First-principles data

chalcopyrite AgGaS2 in I-42d, tetragonal, neutral V_Ag defect, supercell size: 32 atoms, reference: pure elements
functional: revPBE
remark: doubtful: it includes the strain energy of another functional's geometry
formation energy: 0.61 eV

MgZnSn2O6 in R3, rhombohedral, Al_Sn defect (site 2 of 2), 1 out of 8
functional: PBE
net spin moment of the cell: 0.999 μB
largest spin moment on one atom: 0.126 μB

TlGaTeS in R3m, sheet, 4 layers
functional: PBE+D3(BJ)
density of states at the Fermi level: 0.239 states/eV per atom

Ba2SrCaNb4O12 in I4/mmm, tetragonal
functional: r2SCAN
density of states within about 0.4 eV of the Fermi level: 0.247 states/eV per atom
energy of mixing from BaSrNb2O6 and BaCaNb2O6 in the P4/mmm structure: 0.583 meV/atom

chalcopyrite ZnGeAs2 in I-42d, neutral Ge vacancy, 32-atom cell
functional: PBE
mean outward shift of the defect site's first shell of neighbours: -0.240 Å
largest shift of a host atom: 0.240 Å

BeZn2S3 in P3m1, trigonal, (11-20) slab, 5.5 Å thick film
functional: r2SCAN
surface energy: 0.55 J/m2

Sn2Ge3Si3 in P3m1, trigonal, In_Sn defect (next to 1 Ge and 3 Si), In doping level: 25%
functional: r2SCAN
remark: doubtful
net spin moment of the cell: 0.265 μB
largest spin moment on one atom: 0.043 μB

Cr3Si in Fm-3m, (110) surface, 8.0 Å film
functional: vdW-DF-cx
remark: doubtful
magnetic moment: 0.37 μB/atom

WMoO6 in P4mm, tetragonal, Nb_W defect, 1 out of 4
functional: PBE
lattice constant a: 5.352 Å
lattice constant c: 4.081 Å
mean distance from the doped site to its 5 nearest neighbours: 1.942 Å
change in volume per atom: 1.175 %

NbMoWS6 in P1, sheet, 2 layers
functional: PBE+D3(BJ)
work function: 5.95 eV

ilmenite-type LiTaO3
functional: PBE
lattice constant a: 5.258 Å
lattice constant c: 14.48 Å

ZnCdP2O6 in R3, rhombohedral
functional: SevenNet-0+D3(BJ) (machine-learned potential)
highest zone-centre vibration of the computed cell: 1151 cm⁻¹

rock salt MgS in Fm-3m, cubic, (001) slab, 10.4 Å thick film
functional: PBE
computed band gap: 2.92 eV

GaAlNP in P3m1, trigonal, (11-20) slab, 10.6 Å thick film
functional: LDA
electron affinity: 4.91 eV

Mo2SeS3, sheet
functional: GLLB-SC
hole mass (harmonic mean over directions): 0.571 m_e

TaMoS2Se2 in P3m1, neutral Mo-on-Ta antisite, under -1.5% of biaxial strain in the (0001) plane, 24-atom cell
functional: PBE+D3(BJ)
density of states within about 0.4 eV of the Fermi level: 0.314 states/eV per atom

Li5Al4 in P-3m1, (11-20) surface, 4.5 Å film
functional: r2SCAN
remark: doubtful
density of states within about 0.2 eV of the Fermi level: 0.209 states/eV per atom

Si in C2/m, monoclinic, neutral V_Si defect (site 3 of 4), supercell size: 48 atoms
functional: PBE
remark: doubtful: the moment doesn't fit the electron count, so bands are partly filled on this k-mesh
net spin moment of the cell: 0.749 μB
largest spin moment on one atom: 0.122 μB

AlBNP in P-6m2, hexagonal, C_N defect, 1 out of 12
functional: PBE+D3(BJ)
remark: doubtful
substitution energy: 3.91 eV

Bi2O2Se in I4/mmm, tetragonal
functional: HSEsol
computed band gap: 0.97 eV

Mg3CdO4 in P4/mmm, Fe substituting for Mg (site 2 of 2), under -2% of biaxial strain in the (001) plane, 1 in 12
functional: PBEsol
net spin moment of the cell: 4.011 μB
largest spin moment on one atom: 3.527 μB

In4Sn in C2/m
functional: PBE
shortest distance between two atoms: 3.299 Å

ZrTaC2 in R-3m, (11-20) surface, 8.0 Å film
functional: PBE
density of states within about 0.2 eV of the Fermi level: 0.287 states/eV per atom

Pb2SSe in R-3m, rhombohedral, (11-20) slab, 4.2 Å thick film
functional: HSE06
computed smallest direct gap: 2.478 eV
experiment: bulk PbS0.5Se0.5 (alloy, Fm-3m): band gap = 0.33 eV (300 K)

FeNiB2 in Pmn2_1, orthorhombic, (010) slab, 15.3 Å thick film
functional: PBEsol
remark: doubtful
density of states within about 0.2 eV of the Fermi level: 0.541 states/eV per atom

MnCoP in Pnma, orthorhombic
functional: LDA
magnetic moment: 0.93 μB/atom
experiment: net moment = 1.01 μB/atom (from the magnetisation)

L10 FeNi in P4/mmm, (110) surface, 3.5 Å film
functional: SevenNet-0 (machine-learned potential)
surface energy: 1.82 J/m2

SiSe2 in C2/c, monoclinic, P_Se defect, 1 out of 24
functional: LDA
net spin moment of the cell: 0.999 μB
largest spin moment on one atom: 0.516 μB

Ga4TeSe3 in P2/m, monoclinic
functional: PBE+D3(BJ)
formation energy: -0.48 eV/atom

L12 La3In
functional: PBEsol
density of states within about 0.2 eV of the Fermi level: 1.374 states/eV per atom
mean Fermi velocity: 2.884 10⁵ m/s

HfO2 in P4_2/nmc, tetragonal, (100) slab, 5.4 Å thick film
functional: PBE
electron affinity: 2.21 eV
experiment: HfO2 (phase not stated): electron affinity = 2.7 eV

HfSnS2Se2 in P2/m, monoclinic
functional: LDA
remark: doubtful
density of states within about 0.2 eV of the Fermi level: 0.184 states/eV per atom